DFT results

formula & space group & system & method & remark & result & experiment \\
\hline
In3Ga2P2Sb3 & C2 & - & evGW@r2SCAN & - & computed E_g^dir 0.877 eV & - \\
Al2ScSi & No. 63 & - & DFT (PBEsol) & - & Debye temperature from elastic constants 536.9 K & - \\
AlPtY & No. 189 & - & WC & - & heat of formation -1.14 eV atom⁻¹ & - \\
Rb2CuAuO4 & Amm2 & - & hybrid DFT (HSE06) & - & computed E_gap 2.43 eV & - \\
alpha-AlNaO2 & No. 166 & - & DFT (PBEsol) & - & Tr(κ_L)/3 at 300 K 21.54 W/m-K; phonon thermal conductivity κ_ph in the plane normal to c at 300 K 26.39 W/m-K; κ_L along the c axis at 300 K 11.83 W/m-K; κ_l,avg (300 K, no isotope scattering) 21.56 W/m-K & - \\
Hf2SrBaO6 & No. 146 & sheared by +2.25% between the [0001] and [11-20] axes & DFT (r2SCAN) & without LO-TO splitting & highest phonon wavenumber at q = 0 (without LO–TO splitting) 674 cm^-1 & - \\
ZnRbSb & No. 194 & - & DFT (LDA) & doubtful: the gap is so narrow that the bands may be inverted & CBM effective mass 0.02 m₀ & - \\
TiYF6 & No. 225 & - & DFT (r2SCAN) & - & net spin moment 0.12 μB/atom & - \\
V4CoTiHf2Ge4 & No. 38 & under 5 GPa & PBEsol+DMFT & - & maximum dynamically screened moment of a d shell in the paramagnetic state 0.389 μB; largest instantaneous d-electron local moment 1.839 μB; quasiparticle mass enhancement factor m*/m_b 1.342 & - \\
TiLa2MgO6 & No. 12 & +2.4% strain applied along the [001] axis & r2SCAN+D3(BJ) & - & computed E_gap 3.58 eV & - \\
post-perovskite MgGeO3 & - & biaxially strained by +1% in the (010) plane & hybrid DFT (HSE06) & - & computed E_g^dir 4.555 eV & unstrained MgGeO3 (Pbca): optical gap 5.68 eV (polycrystal, 295 K, diffuse reflectance) \\
AlGaIn2N4 & No. 111 & (001) plane strained biaxially by -3%, remaining dimensions unchanged & hybrid DFT (HSE06) & - & computed E_gap 2.17 eV & - \\
TiV4W & F-43m & +1% biaxial strain in the (001) plane & DFT (r2SCAN) & without LO-TO splitting & highest phonon wavenumber at q = 0 (without LO–TO splitting) 382 cm^-1 & - \\
ZnAgRuV & No. 216 & - & hybrid DFT (HSE06) & - & heat of formation 0.00 eV atom⁻¹ & - \\
LuSnO2 & C2/m & - & DFT (PBEsol) & - & density of electronic states g(E) within roughly 0.4 eV on either side of the Fermi level 0.133 states/eV per atom; maximum phonon frequency at Γ (simulation cell) 557.6 cm^-1 & - \\
ZnPbAs2 & I-42d & at 2 GPa & DFT (r2SCAN) & - & min. optical phonon freq. at Γ (imag. as negative) 47.08 cm^-1 & - \\
In2BiKI5Cl & No. 1 & - & DFT (r2SCAN) & - & directionally averaged hole effective mass (harmonic mean) 2.248 m₀ & - \\
Ga3Pd2Ca & No. 191 & - & PET-MAD-S 1.6 (machine-learned potential) & - & polycrystalline shear modulus in the Voigt-Reuss-Hill approximation 44.51 GPa; VRH-averaged elastic modulus E 114.5 GPa; stiffness matrix element C11 132.2 GPa; stiffness matrix element C12 50.28 GPa; stiffness matrix element C13 66.49 GPa; stiffness matrix element C33 190.1 GPa & - \\
ZnPt3CaSr & No. 160 & under 20 GPa & DFT (PBEsol) & - & density of electronic states g(E) within roughly 0.2 eV on either side of the Fermi level 0.248 states/eV per atom & - \\
KZnSb & P63/mmc & - & DFT (r2SCAN) & - & average volume per atom 31.2 Å^3/atom & volume 31.24 Å³/atom (diffraction) \\
defect chalcopyrite Al2ZnSe4 & - & - & evGW0@PBEsol & - & computed E_gap 3.70 eV & band gap 3.52 eV (13 K, optical energy gap) \\
MnV3Zr2 & No. 166 & - & DFT (r2SCAN) & - & density of electronic states g(E) within roughly 0.2 eV on either side of the Fermi level 1.071 states/eV per atom & - \\
SiGe9 & No. 119 & - & Tersoff (force field) & - & min. optical phonon freq. at Γ (imag. as negative) 81.54 cm^-1 & - \\
SiGe4C & No. 156 & under 3 GPa & DFT (r2SCAN) & - & a 3.708 angstrom; cell length c 9.153 angstrom; density 5.039 g/cm3; average nearest-neighbour interatomic distance 2.188 angstrom; min. Si–1NN distance 2.308 angstrom; distance from Si to its farthest first-shell neighbor 2.381 angstrom & - \\
RbHgBiCl6 & P312 & - & PBEsol+D3(BJ) & - & one-third of the trace of the high-frequency dielectric tensor 3.244; static refractive index n(0) averaged over directions 1.801; optical birefringence (extraordinary minus ordinary) -0.214 & - \\
CuWHf2 & No. 123 & - & PET-OMAD-S (machine-learned potential) & - & average volume per atom 17.3 Å^3/atom & - \\
Al4Ga4P3As5 & No. 8 & constrained to the In4Al4P3As5 lattice & PBE0 & - & computed E_g^dir 2.093 eV & - \\
ZrCrCN & No. 160 & - & RPA@PBEsol & not the ground state; doubtful: it includes the strain energy of another functional's geometry & heat of formation -0.76 eV atom⁻¹ & - \\
Y6MoO12 & R-3 & - & r2SCAN+D3(BJ) & doubtful: it includes the strain energy of another functional's geometry & heat of formation -3.61 eV atom⁻¹ & - \\
Rb4SeTe & No. 123 & - & DFT (PBEsol) & - & ε(0) 6.1 & - \\
Sn2As2STe4 & No. 164 & constrained to the Sn2Sb2STe4 lattice & rVV10 & - & min. optical phonon freq. at Γ (imag. as negative) -75.35 cm^-1 & - \\
CuAsS2 & Pnma & - & mBEEF & doubtful: it includes the strain energy of another functional's geometry & heat of formation -0.17 eV atom⁻¹ & - \\